First-principles data

Q: What does TASK give for tetragonal Ti$_2$BiLiO$_6$ in P4mm, no. 99?
A: The calculated minimum vertical band gap is 3.645 eV.

Task: estimate the HISS+SOC result for monoclinic CsC$_2$O$_2$ in C2/m, no. 12.
Answer: calculated minimum vertical band gap 4.753 eV

Q: What does CAM-B3LYP+SOC give for tetragonal sodium bismuth titanate (NaBiTi$_2$O$_6$) in P4mm, no. 99?
A: The calculated minimum vertical band gap is 6.976 eV.
Measurements on Na0.5Bi0.5TiO3 (alloy, R3c) find an optical gap of 3.03 eV (ceramic, UV-visible).

Q: What does DFT-HSE06 give for AgCd2BO4 in I-42m?
A: The calculated minimum vertical band gap is 2.127 eV.

Task: estimate the DFT-HSE06 result for YTaO4 in C2/m.
Answer: calculated minimum vertical band gap 6.008 eV
In the lab, YTaO4 (C2/c) shows a band gap of 5.0 eV (transmittance).

Task: estimate the DFT-PBEsol result for rhombohedral Bi$_2$CaSrO$_6$ in R3, no. 146 ((10$\bar{1}$0) in-plane biaxial strain of -0.75%).
Answer: calculated minimum vertical band gap 2.187 eV

Task: estimate the r²SCAN+D3(BJ) result for trigonal HfSSe in P3m1, no. 156 ((0001) in-plane biaxial strain of +2%).
Answer: calculated minimum vertical band gap 1.463 eV

Task: estimate the r²SCAN+D3(BJ)-ATM result for monoclinic Mg$_2$SiGeO$_6$ in C2/m, no. 12.
Answer: calculated minimum vertical band gap 4.577 eV

Q: What does DFT-HSE06 give for orthorhombic Al$_2$Ga$_2$PAs$_3$ in Fmm2, no. 42 ((001) in-plane biaxial strain of +0.75%)?
A: The calculated minimum vertical band gap is 2.034 eV.

Q: What does DFT-HSE06 give for trigonal Zn$_2$KCsP$_2$ in P$\bar{3}$m1, no. 164?
A: The calculated minimum vertical band gap is 1.504 eV.

Q: What does DFT-HSE06 give for Ca2SeTe in P4/mmm?
A: The calculated minimum vertical band gap is 2.598 eV.

Task: estimate the r²SCAN+D3(BJ) result for tetragonal K$_2$Cs$_2$OAt$_2$ in I4/mmm, no. 139 (in the unit cell of Cs$_2$Rb$_2$OAt$_2$).
Answer: calculated minimum vertical band gap 1.463 eV